At the DFT (PBEsol) level, an ultrathin sheet of ZnSiS$_3$ (remark: doubtful) shows an electron work function of 5.23 eV.
At the RPBE level, Hf4ZrC2N3 (Imm2) shows a density of states within about 0.2 eV of the Fermi energy of 0.238 states/eV per atom.
At the PET-OMat-S (machine-learned potential) level, tin(IV) sulfide (Fd-3m, No. 227) ((001) plane strained biaxially by +1.5%) shows a cell volume per atom of 24.6 Å3/atom.
According to SevenNet-l3i5 (machine-learned potential), NaLiTa$_2$O$_6$ (R32, No. 155) has a bulk modulus of 134 GPa.
According to Stillinger-Weber (force field), Cd3ZnSe2Te2 (P3m1) (-4.5% uniaxial strain along [0001], other dimensions held) has a strain energy of 16.12 meV/atom and a uniaxial stress (tension positive) of -4.253 GPa.
At the AM05 level, wurtzite indium(III) phosphide (P6$_3$mc, No. 186) (uniaxially strained by -0.8% along [1-100]) shows a calculated lowest direct bandgap of 0.693 eV. As measured, InP (wurtzite, P63mc) has a band gap of 1.49 eV (nanostructure, 10 K, transient Rayleigh scattering).
At the DFT (PBE) level, nickel(II) chromite (Imma, No. 74) shows a density of states within about 0.4 eV of the Fermi energy of 0.509 states/eV per atom, a near-E$_F$ spin polarization of -53.67 % and a largest on-site spin moment of 2.749 μ_B. Experiment gives NiCr2O4 (Fddd) an ordered moment of 1.83 μB (for Ni, 2 K, neutron powder diffraction).
At the DFT (PBE) level, KNaGeF$_6$ (F-43m, No. 216) ((001) plane strained biaxially by -1%) shows a mass density of 2.938 g/cm3, a mean nearest-neighbour distance of 2.002 angstrom, a minimum distance from Na to its nearest neighbors of 2.272 angstrom, a maximum distance from Na to its first-shell neighbors of 2.336 angstrom and a strain along the (001) plane normal of 0.653 %.